{"formula": "ZrCaSeO6", "sg": "P312", "xc": "hybrid DFT (HSE06)", "formation energy [eV/atom]": -2.17}
{"formula": "CaSnTeO6", "sg": "P312", "case": "+3% uniaxial strain along [1-100]", "xc": "DFT (PBEsol)", "computed smallest direct gap [eV]": 2.786}
{"formula": "tetragonal silver gallium sulfide", "case": "+2% uniaxial strain along [100]", "xc": "hybrid DFT (HSE06)", "computed smallest direct gap [eV]": 2.272, "energy relative to the unstrained cell [meV/atom]": 1.140, "uniaxial stress, positive in tension [GPa]": 0.882, "observed": "unstrained AgGaS2 (I-42d): band gap = 2.73 eV"}
{"formula": "Ni6PdCo", "sg": "P4/mmm", "xc": "MACE-MPA-0 (machine-learned potential)", "bulk modulus [GPa]": 205}
{"formula": "CaIrO3-type magnesium metagermanate", "case": "at 8 GPa", "xc": "PET-OMAD-S (machine-learned potential)", "volume [Å³/atom]": 8.8, "observed": "MgGeO3 (C2/c) at ambient pressure: volume = 10.88 Å³/atom (293 K, diffraction)"}
{"formula": "Na3Mn2BiO6", "sg": "C2", "xc": "DFT (PBEsol)", "largest spin moment on one atom [μB]": 3.467}
{"formula": "HfGeSi2O8", "sg": "Pm", "xc": "DFT (PBEsol)", "volume [Å³/atom]": 9.3}
{"formula": "PdSrF6", "sg": "R-3", "xc": "DFT (LDA)", "remark": "without LO-TO splitting", "highest zone-center phonon frequency [cm-1]": 632}
{"formula": "scandium oxide (Sc2O3)", "sg": "Pbca", "xc": "evGW0@r2SCAN", "computed smallest direct gap [eV]": 6.613, "observed": "Sc2O3 (cubic, Ia-3): band gap = 6.0 eV"}
{"formula": "Rb4Te3Se", "sg": "Pm", "case": "on the lattice of Cs4Te3Se", "xc": "hybrid DFT (HSE06)", "computed smallest direct gap [eV]": 1.697, "median energy of the optical transitions [eV]": 5.674}
{"formula": "GaVS2", "sg": "R-3m", "xc": "DFT (PBEsol)", "density of states within about 0.2 eV of the Fermi level [states/eV per atom]": 0.449, "mean Fermi velocity [10⁵ m/s]": 4.764}
{"formula": "CoIrHf3Si4", "sg": "Cm", "xc": "PET-OMat-S (machine-learned potential)", "remark": "without LO-TO splitting", "highest zone-center phonon frequency [cm-1]": 472}